Task: estimate the MACE-MPA-0 (machine-learned potential) result for Ga₂Al₂AsSb₃ [Pm] (remark: without LO-TO splitting).
Answer: maximum zone-center phonon frequency (no LO-TO splitting) 311 cm^-1

Q: What does SevenNet-0 (machine-learned potential) give for Mg₂Hg₃S₄Se [R3m] (remark: without LO-TO splitting)?
A: The maximum zone-center phonon frequency (no LO-TO splitting) is 317 cm^-1.

As measured, BAs (F-43m) has a volume of 13.63 Å³/atom (diffraction).
Q: What does GFN1-xTB (tight binding) give for w-BAs?
A: The average volume per atom is 13.1 A^3/atom.

Q: What does PBE give for TiNbAlC [P-6m2] (P-6m2 order with 0% unlike pairs) (remark: doubtful: it includes the strain energy of another functional's geometry)?
A: The energy relative to the P3̄m1 ordering is 2.540 meV/atom.

Task: estimate the SevenNet-0+D3(BJ) (machine-learned potential) result for ZrHfSi2O8 [Imm2].
Answer: average volume per atom 10.3 A^3/atom

Q: What does MACE-MPA-0 (machine-learned potential) give for sodium iron oxide (Na₃FeO₄) [Pmn2₁] (biaxial ε∥ = +0.8%, (001) plane)?
A: The average volume per atom is 13.4 A^3/atom.

Q: What does MS2 give for TaNbAsSb [Imm2]?
A: The near-Fermi-level density of states (DOS, window half-width ≈ 0.2 eV) is 0.228 states/eV per atom and the average band velocity magnitude at EF is 3.773 10⁵ m/s.

Q: What does PET-MAD-S 1.6 (machine-learned potential) give for ruthenium gold aluminum boride (Ru₃AuAlB₇) [Pm]?
A: The lowest q = 0 optical phonon frequency ν_opt (minus sign if imaginary) is 54.17 cm^-1.

As measured, TaC (Fm-3m) at ambient pressure has a volume of 11.04 Å³/atom (diffraction).
Q: What does PBE give for WC-type TaC [P6̄m2] (at 3 GPa)?
A: The average volume per atom is 11.5 A^3/atom.

Q: What does LAK give for ZrSiC₂ [R3m] (at 5 GPa)?
A: The hole effective mass mh* harmonically averaged over directions is 0.792 m_e.

Q: What does r²SCAN give for B2 IrAl [Pm3̄m]?
A: The calculated band gap is 0.00 eV.

Q: What does MACE-MPA-0 (machine-learned potential) give for Re4As6S3 [R3m] (+2% uniaxial strain along [11-20])?
A: The average volume per atom is 19.6 A^3/atom.

Task: estimate the r²SCAN result for fluorite-type NiSi₂.
Answer: total density of states (TDOS) at EF 0.270 states/eV per atom, average band velocity magnitude at EF 6.673 10⁵ m/s, G_VRH 59.72 GPa, Hill-averaged Young's modulus 159.8 GPa, elastic modulus C11 207.8 GPa and elastic modulus C12 141.8 GPa

Measurements on unstrained NiAl (Pm-3m) find a volume of 11.96 Å³/atom (diffraction).
Task: estimate the PBEsol result for CsCl-type NiAl (uniaxially strained by +2.4% along [001]).
Answer: average volume per atom 11.8 A^3/atom

Q: What does MACE-MPA-0 (machine-learned potential) give for KLaNbRuO6 [F-43m] (remark: without LO-TO splitting)?
A: The maximum zone-center phonon frequency (no LO-TO splitting) is 728 cm^-1.

Q: What does PBEsol give for ordered In₀.₇₅Ga₀.₂₅Sb [P4̄3m]?
A: The mass density is 5.653 g cm⁻³, the average nearest-neighbour interatomic distance is 2.732 angstrom, the cell length a is 6.421 angstrom and the average distance from the Sb site to its 4 nearest neighbors is 2.782 angstrom.